Computed values

CoCu2Sn (space group P-6m2)
functional: GGA-PBEsol
remark: not the ground state
V/N: 15 A^3/atom

beta1-NiZn (space group P4/mmm)
functional: GGA-PBE
V/N: 12 A^3/atom
measured: volume = 12.19 Å³/atom (diffraction)

NiZnTe₂ (nickel zinc telluride) (space group No. 160)
functional: SevenNet-0 (machine-learned potential)
V/N: 26 A^3/atom

CdInAlO₄ (cadmium indium aluminum oxide) (space group No. 160)
functional: GGA-PBEsol
V/N: 12 A^3/atom

MgGeO3 (space group R32), +0.8% biaxial strain in the (11-20) plane
functional: rigid-ion Morse (force field)
V/N: 10 A^3/atom
measured: unstrained MgGeO3 (C2/c): volume = 10.88 Å³/atom (293 K, diffraction)

ScGa₂AlN₄ (scandium gallium aluminum nitride) (space group No. 111)
functional: revTPSS
V/N: 12 A^3/atom

Al3 As1 Ga3 P5 (space group No. 156), biaxially strained by +1% in the (0001) plane
functional: GGA-PBEsol
V/N: 21 A^3/atom

IrSi₂ (iridium silicide) (space group No. 225), -2.4% strain applied along the [001] axis
functional: r²SCAN
V/N: 15 A^3/atom